* tetragonal TiCrCN (No. 123): PBEsol (remark: not the ground state) net moment 0.53 μB/atom
* rhombohedral Cu2SnGeO6 (No. 146): r2SCAN net moment 0.20 μB/atom
* LiFePO4 (Pnma): PBE+U net moment 0.00 μB/atom; vs expt.: saturation moment per atom = 0.6286 μB (orthorhombic olivine, single crystal, in a saturating field, 5 K, pulsed-field magnetization)
* monoclinic CoAl (No. 12), -2% equibiaxial strain in (010): PBE net moment 0.15 μB/atom
* rhombohedral Mn2ZrTiO6 (No. 146), +2.4% equibiaxial strain in (0001): HSE06 (remark: not the ground state) net moment 1.00 μB/atom
* monoclinic Fe3IrPt3Ni (No. 10): PBEsol net moment 1.31 μB/atom
* orthorhombic TiCrO3F2 (No. 63): PBE+U net moment 0.29 μB/atom
* Sr3Ru2O7 (I4/mmm), -2.4% uniaxial strain along [001]: PBEsol net moment 0.32 μB/atom
* orthorhombic HgCoAlO4 (No. 74): r2SCAN net moment 0.00 μB/atom
* PbVP2O8 (C2/c): r2SCAN net moment 0.08 μB/atom
* orthorhombic Fe3B (No. 63): PBEsol net moment 1.34 μB/atom
* tetragonal CoZn3 (No. 136): PBEsol net moment 0.02 μB/atom
* tetragonal CoRh (No. 123), at 12 GPa: PBEsol net moment 0.88 μB/atom
* rhombohedral GdTaP2Cl2 (No. 166): LDA+U net moment 1.17 μB/atom
* tetragonal La2CoO4 (I4/mmm), -2% uniaxial strain along [100]: PBE (remark: doubtful) net moment 0.30 μB/atom
* trigonal CoNiCu (No. 156), uniaxially strained by -1% along [1-100]: PBEsol net moment 0.74 μB/atom
* hexagonal NiSe (No. 194), at the lattice parameters of NiS: PBEsol net moment 0.00 μB/atom
* tetragonal EuNi2As2 (No. 139): r2SCAN net moment 1.37 μB/atom
* cubic MoNiSi (No. 216): PBEsol net moment 0.46 μB/atom
* cubic Li2NiIn (No. 216), at the lattice parameters of Li2PdIn: PBEsol net moment 0.00 μB/atom
* monoclinic SbFeO2F2 (No. 15): LAK net moment 0.00 μB/atom
* Cd2Mn3O8 (C2/m), +3% biaxial strain in the (010) plane, other dimensions held: LDA net moment 0.69 μB/atom
* tetragonal Co4NiAl5 (No. 83), -2.4% equibiaxial strain in (001): PBEsol net moment 0.05 μB/atom
* γ′-TiCo3: WC net moment 0.26 μB/atom